Sr5Au2O8 (space group #139), at 300 K / r²SCAN / lattice thermal conductivity (κl) along [100]: 4.4 W/(m·K) / κ_lat (b axis): 4.4 W/(m·K) / c-axis lattice thermal conductivity: 5.1 W/(m·K)
antimony trisulfide (space group #2), at 300 K / r²SCAN+rVV10 / phononic part of the thermal conductivity: 0.75 W/(m·K) / lattice thermal conductivity without isotope scattering: 0.76 W/(m·K) / κph with boundary scattering for 100 nm grains: 0.63 W/(m·K) / thermal diffusivity α (lattice only): 0.55 mm²/s / isochoric heat capacity per unit volume: 1.37 MJ/(m³ K) / heat-capacity-weighted anharmonic linewidth-to-frequency ratio in percent: 2.1 [lab value: Sb2S3 (Pnma): thermal conductivity = 1.3 W/(m K) (300 K)]